PtF4 [I41/a], no spin; DFT-r2SCAN; formation energy: -1.3 eV per atom [measured: PtF4 (Fdd2): formation enthalpy -681.2 kJ/mol (at 298 K, by solution calorimetry)]
monoclinic sodium antimony disulfide [No. 9]; r²SCAN+rVV10; formation energy: -0.8 eV per atom
monoclinic Pb3Cr2(PO4)4 [No. 14]; r²SCAN+U; formation energy: -2.3 eV per atom
La4Y2O9 [C2/m]; DFT-PBE; formation energy: -3.4 eV per atom